{"compound": "triclinic CuWO4", "space_group": "P-1", "method": "r2SCAN0, Reuss's bound, as under hydrostatic pressure", "bulk modulus [GPa]": 102, "measured": "bulk modulus = 139 GPa (triclinic cuproscheelite, high-pressure powder x-ray diffraction)"}